Computed values

At the OFR2 level, rhombohedral bismuth telluride (R-3m, no. 166) shows a lattice constant a of 4.372 Å and a lattice constant c of 31.583 Å. Experiment gives it a = 4.38, c = 30.45 Å (tetradymite, 298 K).
At the SCAN level, Mn3B4 (Immm, no. 71) shows a lattice constant a of 2.936 Å, a lattice constant b of 3.005 Å and a lattice constant c of 12.822 Å. When Mn3B4 (Immm) is measured, a = 2.96, b = 3.032, c = 12.86 Å (diffraction, on the paper's own axes).
According to r²SCAN, Cr (chromium) (Im-3m, no. 229) has a lattice constant a of 2.961 Å. When it is measured, a = 2.88 Å (bulk).
According to GGA-PBEsol, filled skutterudite Fe4CeP12 has a lattice constant a of 7.703 Å. Measurements on it find a = 7.792 Å (filled skutterudite, X-ray diffraction).